Simulation summary

Compound & Symmetry & Functional & Remark & Result & measured \\
\hline
tetragonal Al₃BN₄ & I4̄2m, no. 121 & HSE06 & - & theoretical direct band gap 4.25 eV & - \\
Zn2Au2Cr3O12 & C2 & PBE & - & theoretical direct band gap 0.78 eV & - \\
trigonal CaZn₂N₂ & P3̄m1, no. 164 & r2SCAN & - & theoretical direct band gap 1.13 eV & band gap = 1.8 eV (trigonal P-3m1, powder, 300 K, diffuse reflectance) \\
PdSeS & P21 & HSE06 & - & theoretical direct band gap 1.63 eV & PdSeS (alloy, Pbca): band gap = 0.65 eV \\
cubic BaSi₂O₄S & F4̄3m, no. 216 & HSE06 & - & theoretical direct band gap 4.11 eV; ρ 4.50 g cm⁻³; formation energy with respect to competing phases 408 meV/atom & - \\
cubic diboron trioxide & I2₁3, no. 199 & r2SCAN & - & theoretical direct band gap 6.94 eV & - \\
NaSmTiO4 & P4/nmm & HSE06 & 4f levels left out & theoretical direct band gap 4.31 eV & - \\
monoclinic Li₃AlS₃ & C2/m, no. 12 & HSE06 & - & theoretical direct band gap 4.85 eV & - \\
cubic Cs₂ScInBr₆ & Fm3̄m, no. 225 & HSE06 & - & theoretical direct band gap 3.02 eV & - \\
tetragonal Bi₂PdO₄ & P4/ncc, no. 130 & HSE06 & - & theoretical direct band gap 2.09 eV; theoretical electronic band gap E_g with SOC included 1.40 eV & - \\
tetragonal Rb₂MgBr₄ & I4/mmm, no. 139 & HSE06 & - & theoretical direct band gap 5.18 eV & - \\
delafossite CuTaN2 & R-3m & HSE06 & - & theoretical direct band gap 1.75 eV & - \\
hexagonal Hg₃AsSe₄I & P6₃mc, no. 186 & HSE06 & - & theoretical direct band gap 2.09 eV & - \\
monoclinic La₂MgNiO₆ & C2/m, no. 12 & r2SCAN+U & - & theoretical direct band gap 1.73 eV & - \\
ZrNbI5 & P-1 & HSE06 & - & theoretical direct band gap 1.51 eV & - \\
cubic CsKFe₄O₇ & F4̄3m, no. 216 & r2SCAN+U & - & theoretical direct band gap 2.64 eV & - \\